{"formula": "Pt2AgCu3", "sg": "Pm", "xc": "revPBE", "density of states within about 0.2 eV of the Fermi level [states/eV per atom]": 0.360}
{"formula": "Mg4N4Ti", "sg": "P-43m", "xc": "PET-MAD-S 1.6 (machine-learned potential)", "lowest optical phonon at the zone centre (negative if imaginary) [cm⁻¹]": 217.6}
{"formula": "cotunnite HfO2", "sg": "Pnma", "case": "-0.75% biaxial strain in the (100) plane", "xc": "r2SCAN", "volume [Å³ per atom]": 9.7, "measured": "unstrained HfO2 (P21/c): volume 11.53 Å³/atom (diffraction)"}
{"formula": "C2GePb", "sg": "P-4m2", "case": "uniaxial strain ε = +2% along [110]", "xc": "HSE06@PBE", "calculated smallest direct gap [eV]": 1.023}
{"formula": "Ba2HfO6Pb", "sg": "P4/mmm", "case": "+3% biaxial strain in (001), no Poisson relaxation", "xc": "PBE", "lowest optical phonon at the zone centre (negative if imaginary) [cm⁻¹]": -59.11}
{"formula": "N6Sc5Y", "sg": "P-3m1", "case": "+2.4% biaxial strain in (0001), no Poisson relaxation", "xc": "PBE", "density of states within about 0.4 eV of the Fermi level [states/eV per atom]": 0.036}
{"formula": "AsBiO4", "sg": "I-4", "xc": "PBEsol", "lattice constant a [Å]": 5.851, "lattice constant c [Å]": 8.270, "density [g/cm³]": 4.082, "mean distance to the nearest neighbour [Å]": 1.800, "shortest distance from As to its first shell of neighbours [Å]": 1.717, "longest distance from As to its first shell of neighbours [Å]": 1.717, "measured": "AsBiO4 (rooseveltite, monazite type, P21/c): density 7.21 g/cm³ (from X-ray cell)"}
{"formula": "HfN", "sg": "P6_3/mmc", "xc": "PBE", "remark": "doubtful", "mean Fermi velocity [10⁵ m/s]": 5.039}
{"formula": "B7P8Sc", "sg": "P-6m2", "xc": "GFN1-xTB (tight binding)", "remark": "doubtful: the gap is so narrow that the bands may be inverted", "hole mass (harmonic mean over directions) [m_e]": 1.683}
{"formula": "FeNbO4", "sg": "Cmmm", "xc": "r2SCAN", "remark": "not the ground state", "largest spin moment on one atom [μB]": 4.098}
{"formula": "S5TaV", "sg": "Pmm2", "xc": "PBE", "remark": "doubtful", "electron effective mass [electron masses]": 2.07}
{"formula": "IrCoSi2", "sg": "Pmn21", "xc": "PBE", "density of states at the Fermi level [states/eV per atom]": 0.439}
{"formula": "Ga2PSb", "sg": "P-4m2", "xc": "PBE", "bulk modulus [GPa]": 55}
{"formula": "CaNiOS", "sg": "Pmmm", "xc": "MACE-MPA-0 (machine-learned potential)", "remark": "doubtful: it relaxed to a cell whose proportions differ from the given one's by over 8%; without LO-TO splitting", "highest zone-center phonon [cm⁻¹]": 375}
{"formula": "PtAgCu3", "sg": "R3m", "xc": "LDA (VWN)", "density of states within about 0.2 eV of the Fermi level [states/eV per atom]": 0.336}
{"formula": "RbB3C5", "sg": "Amm2", "xc": "PBE", "volume [Å³ per atom]": 15.5}
{"formula": "4H-Ge", "sg": "P6_3/mmc", "case": "-4.5% (0001) biaxial strain", "xc": "Tersoff (force field)", "volume [Å³ per atom]": 21.1, "measured": "unstrained Ge (Fd-3m): volume 22.63 Å³/atom (diffraction)"}
{"formula": "AgBi2", "sg": "P6/mmm", "xc": "LAK", "remark": "doubtful: it includes the strain energy of another functional's geometry", "formation energy [eV per atom]": 0.33}
{"formula": "SiSn", "sg": "P-3m1", "xc": "MS2", "density of states within about 0.4 eV of the Fermi level [states/eV per atom]": 0.117}
{"formula": "C5GeSi4", "sg": "R3m", "case": "at the lattice parameters of PbSi4C5", "xc": "PBE", "mean distance to the nearest neighbour [Å]": 1.969, "mean distance from the Ge site to its 4 nearest neighbours [Å]": 2.026}
{"formula": "LuGaO3", "sg": "R3c", "xc": "LDA", "elastic Debye temperature [K]": 428.4}
{"formula": "Ge5Si3", "sg": "Cm", "case": "uniaxial strain ε = -2% along [010]", "xc": "PBE", "lattice constant a [Å]": 14.87, "lattice constant b [Å]": 3.898, "lattice constant c [Å]": 6.922, "density [g/cm³]": 4.184, "mean distance to the nearest neighbour [Å]": 2.410, "shortest distance from Si to its first shell of neighbours [Å]": 2.377}
{"formula": "MgZn3O4", "sg": "Cm", "case": "-1.2% biaxial strain in the (100) plane", "xc": "rigid-ion Morse (force field)", "lowest optical phonon at the zone centre (negative if imaginary) [cm⁻¹]": 109.3}
{"formula": "KAlTi2O6", "sg": "Pmm2", "xc": "PBEsol", "remark": "doubtful", "hole mass (harmonic mean over directions) [m_e]": 2.712}
{"formula": "CsH6MnRb", "sg": "F-43m", "xc": "PBE", "remark": "doubtful", "hole mass (harmonic mean over directions) [m_e]": 1.858}
{"formula": "InLuO3", "sg": "R-3", "xc": "PBEsol", "volume [Å³ per atom]": 13.2}
{"formula": "Mo2S3Se", "sg": "Pmm2", "xc": "PBE+D3(BJ)", "lattice constant a [Å]": 3.179, "lattice constant b [Å]": 12.26, "lattice constant c [Å]": 5.503, "density [g/cm³]": 5.684, "mean distance to the nearest neighbour [Å]": 2.419}
{"formula": "Ba2O6SnTi", "sg": "Amm2", "case": "uniaxial strain ε = +1% along [001]", "xc": "GLLB-SC", "calculated smallest direct gap [eV]": 4.612}
{"formula": "MgCoO2", "sg": "P3m1", "xc": "r2SCAN+rVV10", "remark": "not the ground state", "magnetic moment [μB per atom]": 0.75}
{"formula": "AlMoTi2", "sg": "Fm-3m", "xc": "PBEsol", "density of states within about 0.2 eV of the Fermi level [states/eV per atom]": 0.708, "mean Fermi velocity [10⁵ m/s]": 3.163}
{"formula": "wurtzite HgTe", "sg": "P63mc", "xc": "PBEsol", "bulk modulus [GPa]": 43, "measured": "HgTe (zincblende, F-43m): bulk modulus 43 GPa"}
{"formula": "BiCa6N2Si", "sg": "Fm-3m", "xc": "PBEsol", "volume [Å³ per atom]": 22.0}